Task: estimate the GGA-PBEsol result for Sn-site In (InSn) in trigonal SnGe7 in P3m1 (1 out of 4).
Answer: unit-cell edge length a 4.072 angstrom, cell parameter along the c axis 13.53 angstrom, average distance from the impurity site to the 4 nearest atoms 2.584 angstrom and atomic volume change ΔΩ/Ω0 -0.351 %

Task: estimate the GGA-PBE result for GaAlPSb in R3m.
Answer: average volume per atom 25 Å³ per atom

Task: estimate the DFT-LDA result for the (010) surface plane of monoclinic ZrO2 (10.5 Å thin film) (remark: doubtful: it includes the strain energy of another functional's geometry).
Answer: surface energy per unit area 2.6 J/m²
In the lab, ZrO2 (monoclinic, P21/c) shows a mean surface energy of 3.4 J/m² (surface enthalpy, anhydrous surface, averaged over facets, calorimetry on nanoparticles).

Task: estimate the HSE result for a sheet of BiSbSe2Te in R3m (3 layers).
Answer: calculated E_gap 0.3 eV
As measured, bulk BiSbSe2Te (alloy, R-3m) has a band gap of 0.16 eV (300 K, onset of infrared transmittance).

Q: What does GGA-PBEsol give for the (100) surface plane of PbFCl-type ZrOS (9.0 Å thin film)?
A: The electron affinity (EA) is 4.4 eV.

Task: estimate the GGA-PBEsol result for orthorhombic SrPbHfTiO6 in Pmmm (remark: doubtful: the cell and its end members may not have kept one structure).
Answer: mixing enthalpy with respect to P4/mmm Sr2HfTiO6 and P4/mmm Pb2HfTiO6 -0.794 meV/atom

Task: estimate the GGA-PBEsol result for gamma′-Cu3Al.
Answer: DOS within ~0.4 eV of EF 0.316 states/eV per atom

Q: What does GGA-PBEsol give for cubic Fe3Cu in Pm-3m?
A: The incompressibility is 173 GPa.

Task: estimate the GGA-PBEsol result for WTiN2 in P-3m1.
Answer: DOS within ~0.2 eV of EF 0.221 states/eV per atom

Q: What does DFT-LDA give for rhombohedral GaAlSb2 in R3m?
A: The calculated E_gap is 0.4 eV.

Q: What does GGA-PBEsol give for Lu-site Zr (ZrLu) (next to 6 Sb) in cubic Lu4Sb3P in Pm-3m (1 out of 16)?
A: The calculated electronic gap between occupied and empty levels is 0.000 eV.

Q: What does MACE-MPA-0 (machine-learned potential) give for a neutral In-on-Ga antisite defect (InGa) in monoclinic In3GaN4 in Pm (32-atom supercell, referenced to the pure elements)?
A: The defect formation energy is 0.9 eV.

Task: estimate the GGA-PBEsol result for the (0001) surface of β-Ge3N4 in P63/m (7.7 Å film).
Answer: calculated E_gap 0.8 eV

Task: estimate the GGA-PBEsol result for Ir-site Sb (SbIr) in cubic IrS2 in Pa-3 (Sb doping level: 12.5%).
Answer: unit-cell edge length a 5.779 angstrom, average distance from the impurity site to the 6 nearest atoms 2.594 angstrom and atomic volume change ΔΩ/Ω0 5.348 %

Task: estimate the BLYP result for the (100) surface of HfTiN in Pmn21 (7.9 Å film) (remark: doubtful: it includes the strain energy of another functional's geometry).
Answer: surface energy per unit area 2.0 J/m²

Task: estimate the PET-MAD-S 1.6 (machine-learned potential) result for InGaAl3Sb5 in Cm.
Answer: incompressibility 49 GPa